r2SCANh gives TlLa8Ga15O36 (Pm) an atomic volume of 13 Å3/atom.

RPBE predicts that the (1 1 1) surface plane of HfSi (hafnium monosilicide) (Cmcm) has a ΔE_N (RPBE) of -1.01 eV, a ΔE_O (RPBE) of -1.35 eV and a difference in energy of adsorption (N minus O) at the GGA-RPBE level of 0.34 eV.

DFT (r2SCAN) gives Ca3Si8H (R-3m) an incompressibility of 70 GPa.

r2SCAN+rVV10 predicts that RbK3AcBi3S8 (R32) (spin-restricted) has an atomic volume of 28 Å3/atom.

the study of a defect (r2SCAN, against HSE06's band edges) predicts that the F interstitial in Mg2TaBO6 (Pnma) has an E_f(defect) at EF = (EV + EC)/2 for the most favorable chemical potentials of 3.34 eV and an E_f(F_i) at EF = E_VBM + Eg/2 with μ_F at its elemental value of 0.03 eV.

hybrid DFT (HSE06) predicts that FeO (iron monoxide) (C2/m) has a calculated lowest direct bandgap of 1.72 eV.

r2SCANh predicts that Zn15Ti16SnO48 (R3) has an atomic volume of 10 Å3/atom.

DFT (r2SCAN) predicts that Sc15Zr21B4C36 (Cm) (slab: large) (remark: −2.38 eV and −2.34 eV on other faces) has a F adsorption energy (r2SCAN) of -0.50 eV.

DFT (r2SCAN) gives a neutral C vacancy in CeZrC2 (R-3m) a vacancy-induced change in total magnetic moment of 1.03 μ_B.

DFT (r2SCAN) predicts that the (1 1 0) surface plane of HfNiPd (P4/nmm) (spin-restricted) has a work function Φ of 4.1 eV.

a Pourbaix diagram (r2SCAN+rVV10, with tabulated energies of ions and oxides) gives RbSc7Ta2B16O2 (R-3m) (pH: 7) an energy above the Pourbaix hull at pH = 7 and E = 1.23 V of 5.89 eV/atom, an atomic fraction lost to dissolution or gas evolution at pH 7 and 1.23 V (excluding O and H) of 65 % and a Pilling–Bedworth ratio for the O-containing solids formed at pH 7 and 1.23 V of 1.0.

DFT (PBEsol) gives the (01-12) surface plane of corundum-type dititanium trioxide a surface formation energy of 1.2 J/m^2.

HSE06+D3 predicts that CsGaAl2As2Te2 (P42/mmc) has a magnetic moment per atom of 0.0 Bohr magnetons per atom.

r2SCAN+U predicts that Bi14Mg3Ni5As2O48 (P2) has a density of 7.95 g cm⁻³, a decomposition energy ΔEd (compound minus competing phases) of 47 meV atom⁻¹ and a total DOS at the Fermi energy of 0.01 per eV per atom.

DFT (r2SCAN) predicts that Ru3PdAl4 (Pmmm) has a density of 8.01 g cm⁻³, a decomposition energy ΔEd (compound minus competing phases) of 5 meV atom⁻¹, a cohesive energy of the solid of 5.50 eV/atom and a total DOS at the Fermi energy of 0.44 per eV per atom.

DFT (r2SCAN) predicts that LiCa7Mg16F48 (P2) (remark: the magnetic order is undecided) has a magnetic moment per atom of 0.0 Bohr magnetons per atom.